formula & symmetry & case & functional & calculated smallest direct gap [eV] & measured \\
\hline
HfSnS2Se2 & P3m1 & biaxial ε_∥ = +2%, (0001) plane & optB88-vdW & 0.738 & - \\
eskolaite (chromium sesquioxide) & - & uniaxial strain ε = +2.25% along [11-20] & PBEsol & 1.504 & Cr2O3 (corundum, R-3c): smallest direct gap 3.2 eV (film, 300 K, UV-Vis-IR absorption) \\
WMoTe4 & Pmmn & -1.5% uniaxial strain along [001] & rVV10 & 0.812 & - \\
MgS2 & R-3m & started as R-3m & PBE0 & 2.867 & - \\